First-principles data

According to HISS, Cu2NiO4 (space group No. 70) has a largest on-site spin moment of 2.089 Bohr magnetons.
According to DFT (r2SCAN), a (11-20)-cut slab of ReCsCl6 (thickness ≈ 14 Å, indices referred to the ordered cell, Br substituted for the outermost Cl) has a largest on-site spin moment of 1.434 Bohr magnetons.
At the LDA+U level, Ruddlesden-Popper Ni2K3F7 (remark: not the ground state) shows a largest on-site spin moment of 1.802 Bohr magnetons.
At the DFT (r2SCAN) level, a two-dimensional structure of CuNiC4N4 shows a largest on-site spin moment of 0.669 Bohr magnetons.
According to hybrid DFT (HSE06), F-site O (OF) in FeKF3 (space group No. 221) (with 16.7% oxygen) (remark: doubtful: the result may have an error that comes from the set-up or the analysis) has a largest on-site spin moment of 3.831 Bohr magnetons.
At the hybrid DFT (HSE06) level, Gd2Co2B3C (space group P1) shows a largest on-site spin moment of 7.027 Bohr magnetons.
According to r²SCAN+rVV10, Ge-site Cr (CrGe) in InCuGeO4 (space group No. 9) (site fraction 1/4) (remark: doubtful: differences from other cells or methods may come from unequal k-meshes, smearings or other settings) has a largest on-site spin moment of 1.673 Bohr magnetons.
According to hybrid DFT (HSE06), LuScV3O8 (space group Cm) has a largest on-site spin moment of 1.806 Bohr magnetons.
At the DFT (PBEsol) level, M'-TaGdO4(010) surface (5.5 Å thick film) shows a largest on-site spin moment of 6.843 Bohr magnetons.
At the DFT (LDA) level, Ni2Ge3O8(100) surface (space group No. 12) (9.4 Å thick film) shows a largest on-site spin moment of 1.569 Bohr magnetons.
According to HISS, MnTlSbI6(11-20) surface (space group No. 149) (3.8 Å thick film) has a largest on-site spin moment of 4.669 Bohr magnetons.
At the mTASK level, a neutral Te-on-Pb antisite (site 1 of 5) in Pb5CdSe3Te3 (space group Pmm2) (24-atom cell) shows a largest on-site spin moment of 0.001 Bohr magnetons.
According to r²SCAN+rVV10, AlGa2Fe6(100) surface (space group No. 12) (7.9 Å thick film) has a largest on-site spin moment of 3.157 Bohr magnetons.
At the r²SCAN+rVV10 level, Cs3MnO3 (space group P1) shows a largest on-site spin moment of 3.166 Bohr magnetons.
According to DFT (r2SCAN), MnKCl3(101) surface (space group No. 127) (8.1 Å thick film) (remark: not the ground state) has a largest on-site spin moment of 4.475 Bohr magnetons.
According to r²SCAN+rVV10, Cu-site Zn (ZnCu) in orthorhombic CuGeO3 (site fraction 1/6) (remark: not the ground state) has a largest on-site spin moment of 0.712 Bohr magnetons.
At the r²SCAN+rVV10 level, Mo3VSe4Te4 (space group P3m1) shows a largest on-site spin moment of 1.115 Bohr magnetons.
At the hybrid DFT (HSE06) level, a sheet of FePd2O6 (remark: doubtful: the run may have ended in a false, metastable or unconverged electronic or spin state) shows a largest on-site spin moment of 2.164 Bohr magnetons.
According to r²SCAN+rVV10, Mg5MnS6 (space group C2/m) has a largest on-site spin moment of 4.504 Bohr magnetons.
At the DFT (r2SCAN) level, IrF4(100) surface (space group No. 43) (9.4 Å thick film) shows a largest on-site spin moment of 1.421 Bohr magnetons.
According to PBEsol+SOC, V2UO6(11-20) surface (space group No. 162) (4.9 Å thick film) has a largest on-site spin moment of 0.183 Bohr magnetons and a highest atom-resolved orbital moment mL in absolute value of 0.116 Bohr magnetons.
At the DFT (r2SCAN) level, FeKSSe (space group No. 3) shows a largest on-site spin moment of 3.352 Bohr magnetons.
According to HSE12, SnVS4(001) surface (space group No. 14) (9.3 Å thick film) has a largest on-site spin moment of 1.808 Bohr magnetons.
According to hybrid DFT (HSE06), a two-dimensional structure of Ga2Mn2Se5 (space group No. 164) (2L) (remark: not the ground state) has a largest on-site spin moment of 4.596 Bohr magnetons.
At the HSEsol level, a neutral Pd vacancy (site 2 of 2) in Ba5Pd2Sn (space group Fmmm) (32-atom cell) shows a largest on-site spin moment of 0.059 Bohr magnetons.
According to DD-PBE0, Ag-site Lu (LuAg) in AgBC4N4 (space group No. 215) (site fraction 1/4) (remark: doubtful: differences from other cells or methods may come from unequal k-meshes, smearings or other settings) has a largest on-site spin moment of 0.281 Bohr magnetons.
According to DFT (PBEsol), Mn3BaAs3(0001) surface (space group No. 176) (6.1 Å thick film) has a largest on-site spin moment of 2.420 Bohr magnetons.
According to r²SCAN+rVV10, trirutile Ta2NiO6 has a largest on-site spin moment of 1.695 Bohr magnetons. As measured, it has an ordered moment of 1.6 μB (for Ni, 1.5 K, neutron powder diffraction).
At the HSE06+D3(BJ) level, Nb-site Ti (TiNb) (site 3 of 3) in NbSe2 (space group No. 187) (site fraction 1/12) shows a largest on-site spin moment of 0.721 Bohr magnetons.
At the DFT (r2SCAN) level, FeCuBr2I2 (space group No. 1) shows a largest on-site spin moment of 3.727 Bohr magnetons.
At the DFT (LDA) level, CaCu3O4 (space group Cmmm) (remark: doubtful) shows a largest on-site spin moment of 0.053 Bohr magnetons.
At the HSE06+D3(BJ) level, UNI (space group P4/nmm) shows a largest on-site spin moment of 1.621 Bohr magnetons.